First-principles data

formula & symmetry & case & lab value & method & remark & result \\
\hline
Heusler LiNi$_2$Sn & - & ε$_{biax}$ = +1% in the (110) plane & - & DFT (PBE) & - & density of states within about 0.2 eV of the Fermi level 0.638 states/eV per atom; mean Fermi velocity 5.184 10⁵ m/s; energy relative to the unstrained cell 1.506 meV/atom; mean in-plane stress, positive in tension 1.843 GPa \\
SrCaV$_2$O$_6$ & Cmcm & - & - & DFT (r2SCAN) & - & largest spin moment on one atom 1.060 μB \\
Sn$_3$GeO$_4$ & C2/m & at p = 3 GPa & - & PBE0@PBE & - & calculated smallest direct gap 3.255 eV \\
CdSe & Fm-3m & geometry optimized from Pmmn & - & r2SCAN+D3(BJ) & - & energy relative to the wurtzite structure 68.33 meV/atom \\
rock salt MgSe & - & under uniaxial strain of +1.5% in the [110] direction & - & DFT (PBEsol) & - & static dielectric constant 18.1 \\
GeSiO$_4$ & P321 & ε$_{biax}$ = -2% in the (0001) plane & - & DFT (r2SCAN) & - & volume 16.2 Å³ per atom \\
high-temperature hexagonal CsCuCl$_3$ & - & - & CsCuCl3 (P6122): volume = 26.94 Å³/atom (diffraction) & DFT (PBE) & - & volume 28.2 Å³ per atom \\
tausonite (SrTiO$_3$) & - & ε$_{biax}$ = -1% in the (111) plane & unstrained SrTiO3 (Pm-3m): band gap = 3.2 eV (powder, photoelectrochemical photocurrent spectrum) & GW (G0W0 from LDA) & - & calculated band gap 3.29 eV \\
Pd$_3$Pt$_3$GeSi$_2$ & P-6 & - & - & AM05 & - & calculated band gap 0.00 eV \\
Ni$_2$GaSb & Pmn2$_1$ & ε$_{biax}$ = +3.6% in the (001) plane & - & DFT (PBEsol) & doubtful & mean in-plane stress, positive in tension 2.847 GPa \\
YLuSi$_2$O$_7$ & C2/m & -1.5% equibiaxial strain in (100), other strain components zero & - & DFT (r2SCAN) & - & electron effective mass 0.51 electron masses \\
KScTi$_2$O$_6$ & I-42m & - & - & MACE-MPA-0+D3(BJ) (machine-learned potential) & - & lowest optical phonon at the zone centre (negative if imaginary) -220.7 cm⁻¹ \\